DFT results

Mn₂S₃ [#167], under biaxial strain of -1% in the (0001) plane / HSE / calculated VBM–CBM gap: 0.0 eV
ordered Al₂S₂Se₀.₅Te₀.₅ [#12], at the lattice parameters of Ga₄S₄SeTe / GGA-PBEsol / calculated VBM–CBM gap: 0.0 eV
MgNaRbTe₂ [#119] / AM05 / calculated VBM–CBM gap: 1.8 eV
Ca₂O₆SbY [#225] / DD-RSH-CAM / calculated VBM–CBM gap: 6.3 eV
Hg3Mg5S7Se [P3m1], +2% biaxial strain in the (0001) plane / PBE0@PBE / calculated VBM–CBM gap: 2.2 eV
Al₂SSe₂ [#71] / GGA-PBEsol (remark: doubtful: the gap is so narrow that the bands may be crossed or inverted) / calculated VBM–CBM gap: 0.1 eV
AsGa₄NP₂ [#8], under uniaxial strain of -3% in the [001] direction / HSE12 / calculated VBM–CBM gap: 0.9 eV
CdGeP₂ chalcopyrite, (110) biaxial strain, ε∥ = +2.4%, ε⊥ = 0 / HSE / calculated VBM–CBM gap: 1.4 eV [observed: unstrained CdGeP2 (I-42d): band gap 1.8 eV (0 K)]
CoCu₄Ru₃ [#99] / HSE / calculated VBM–CBM gap: 0.0 eV
Pb3CdSSe3 [P4mm], +0.5% biaxial strain in the (001) plane / rSCAN / calculated VBM–CBM gap: 0.2 eV
Ag2CoSiTe4 [I-42m] / HSE (remark: doubtful) / calculated VBM–CBM gap: 0.7 eV
mitrofanovite Pt3Te4 [R-3m], at 1 GPa / r²SCAN / calculated VBM–CBM gap: 0.0 eV [observed: Pt3Te4 (trigonal layered mitrofanovite, R-3m) at ambient pressure: band gap 0 eV (metallic, no gap)]
MgScIr4 [F-43m], +1% uniaxial strain along [111], other dimensions held / HSE / calculated VBM–CBM gap: 0.0 eV
Co₄Mo₃Sn₂ [#164], +2.25% [11̄00]/[0001] shear strain / HSE / calculated VBM–CBM gap: 0.0 eV
alpha-O [#12] / HSE06+D3 / calculated VBM–CBM gap: 4.3 eV
Ag₂MnSn [#225], at the lattice parameters of MnPd₂Sn / optB86b-vdW+SOC / calculated VBM–CBM gap: 0.0 eV
CaHHgP [#186] / DD-r2SCANH / calculated VBM–CBM gap: 1.4 eV
MnMoSe₄ [#12], at the lattice parameters of CrMnSe₄ / SOGGA / calculated VBM–CBM gap: 0.0 eV
CdHfO₃ [#148], at a pressure of 6 GPa / WC / calculated VBM–CBM gap: 3.1 eV
PtS₆Sn₂ [#164] / BEEF-vdW / calculated VBM–CBM gap: 1.0 eV
Cu₃NiRu₂W₂ [#69] / HSE / calculated VBM–CBM gap: 0.0 eV
Fe2Ru5Si [Pbam] / HSE (remark: not the ground state) / calculated VBM–CBM gap: 0.0 eV
N₂PbSi₄Zn [#187], at the lattice parameters of ZnPbGe₄N₂ / r²SCAN / calculated VBM–CBM gap: 0.0 eV
C₂H₂N₆O₄ [#14], at a pressure of 3 GPa / BEEF-vdW / calculated VBM–CBM gap: 3.0 eV